Within DFT-LDA, MoRu (P-6m2) is found to have a basal-plane ρλ of 5.327 10⁻¹⁶ Ω m² and a ρλ along the c-axis of 7.120 10⁻¹⁶ Ω m².
IrRu (P-6m2) was studied in DFT (PBEsol), where its basal-plane ρλ equals 5.114 10⁻¹⁶ Ω m² and its ρλ along the c-axis equals 4.699 10⁻¹⁶ Ω m².
PtPd (P-3m1) (on the lattice of PdNi) was studied in DFT (PBE), where its basal-plane ρλ equals 4.250 10⁻¹⁶ Ω m² and its ρλ along the c-axis equals 4.104 10⁻¹⁶ Ω m².
FeCo2Ni (P4/mmm) (on the lattice of FePt2Ni) was studied in DFT (PBE), where its basal-plane ρλ equals 7.548 10⁻¹⁶ Ω m² and its ρλ along the c-axis equals 7.364 10⁻¹⁶ Ω m².
MoNi (P4/mmm) was studied in DFT (PBE), where its basal-plane ρλ equals 4.893 10⁻¹⁶ Ω m² and its ρλ along the c-axis equals 7.536 10⁻¹⁶ Ω m².
Within DFT (PBEsol), AlAg (P3m1) is found to have a basal-plane ρλ of 10.38 10⁻¹⁶ Ω m² and a ρλ along the c-axis of 12.73 10⁻¹⁶ Ω m².
TiTaC2 (P4/mmm) was studied in DFT (PBE), where its basal-plane ρλ equals 9.388 10⁻¹⁶ Ω m² and its ρλ along the c-axis equals 9.303 10⁻¹⁶ Ω m².
Within DFT (PBE), AlCo2Nb (P4/mmm) (on the lattice of MoCo2Al) is found to have a basal-plane ρλ of 7.631 10⁻¹⁶ Ω m² and a ρλ along the c-axis of 8.171 10⁻¹⁶ Ω m².
Within DFT (PBEsol), gamma''-Ni3Nb (I4/mmm) is found to have a basal-plane ρλ of 11.45 10⁻¹⁶ Ω m² and a ρλ along the c-axis of 19.07 10⁻¹⁶ Ω m².
Within DFT (PBEsol), CuRuNb2 (P4mm) is found to have a basal-plane ρλ of 11.50 10⁻¹⁶ Ω m² and a ρλ along the c-axis of 14.62 10⁻¹⁶ Ω m².
Within DFT (PBEsol), NiCoRu2 (P-6m2) is found to have a basal-plane ρλ of 5.099 10⁻¹⁶ Ω m² and a ρλ along the c-axis of 9.503 10⁻¹⁶ Ω m².
Within DFT (PBE), hcp Tl (at 3 GPa) is found to have a basal-plane ρλ of 11.85 10⁻¹⁶ Ω m² and a ρλ along the c-axis of 8.237 10⁻¹⁶ Ω m².
Ga2Y (P6/mmm) was studied in DFT (PBEsol), where its basal-plane ρλ equals 13.19 10⁻¹⁶ Ω m², its ρλ along the c-axis equals 17.23 10⁻¹⁶ Ω m², its Hill-averaged Poisson ratio equals 0.209, its longitudinal acoustic velocity (polycrystalline average) equals 5.047 km/s, its transverse wave speed cT in a polycrystalline solid equals 3.061 km/s and its Debye temperature from elastic constants equals 369.8 K.
Experimentally, WC (P-6m2) has a Poisson's ratio of 0.22 (hexagonal), a longitudinal speed of sound of 7060 m/s (ceramic, hot-pressed armor-grade), a transverse speed of sound of 4.4 km/s (ceramic, 98.5% dense, sound velocity measurement) and a Debye temperature of 493 K (hexagonal, calorimetric, computed per mole of metal atoms, not per mole of all atoms, low-temperature specific heat). Within DFT (PBEsol), δ-WC is found to have a basal-plane ρλ of 23.85 10⁻¹⁶ Ω m², a ρλ along the c-axis of 28.19 10⁻¹⁶ Ω m², a Hill-averaged Poisson ratio of 0.209, a longitudinal acoustic velocity (polycrystalline average) of 7.141 km/s, a transverse wave speed cT in a polycrystalline solid of 4.329 km/s and a Debye temperature from elastic constants of 654.2 K.
RuIrCuAl (P4mm) was studied in DFT (PBEsol), where its basal-plane ρλ equals 7.533 10⁻¹⁶ Ω m² and its ρλ along the c-axis equals 22.10 10⁻¹⁶ Ω m².
AlRh3 (P-6m2) (on the lattice of Co3Al) was studied in DFT (PBEsol), where its basal-plane ρλ equals 5.316 10⁻¹⁶ Ω m² and its ρλ along the c-axis equals 10.28 10⁻¹⁶ Ω m².
hcp Sc (P63/mmc) was studied in DFT-LDA, where its basal-plane ρλ equals 12.79 10⁻¹⁶ Ω m² and its ρλ along the c-axis equals 4.828 10⁻¹⁶ Ω m².
Within DFT (PBE), γ-MoC (P-6m2) (at 9 GPa) is found to have a basal-plane ρλ of 15.27 10⁻¹⁶ Ω m² and a ρλ along the c-axis of 18.58 10⁻¹⁶ Ω m².
Cu2AgPt (R-3m) (on the lattice of NiAgCu2) was studied in DFT (PBEsol), where its basal-plane ρλ equals 7.097 10⁻¹⁶ Ω m² and its ρλ along the c-axis equals 10.49 10⁻¹⁶ Ω m².
Au2Y (I4/mmm) was studied in DFT (PBEsol), where its basal-plane ρλ equals 16.40 10⁻¹⁶ Ω m² and its ρλ along the c-axis equals 13.78 10⁻¹⁶ Ω m².
3R-TaS2 was studied in vdW-DF-cx, where its basal-plane ρλ equals 10.95 10⁻¹⁶ Ω m² and its ρλ along the c-axis equals 343.5 10⁻¹⁶ Ω m².
Ca2N (R-3m) was studied in DFT (PBEsol), where its basal-plane ρλ equals 21.64 10⁻¹⁶ Ω m² and its ρλ along the c-axis equals 246.8 10⁻¹⁶ Ω m².
NbS2 (P-3m1) was studied in PBE+D3(BJ), where its basal-plane ρλ equals 10.16 10⁻¹⁶ Ω m² and its ρλ along the c-axis equals 26.29 10⁻¹⁶ Ω m².
hcp Hf (P63/mmc) (at 3 GPa) was studied in DFT (PBEsol), where its basal-plane ρλ equals 15.01 10⁻¹⁶ Ω m² and its ρλ along the c-axis equals 10.99 10⁻¹⁶ Ω m².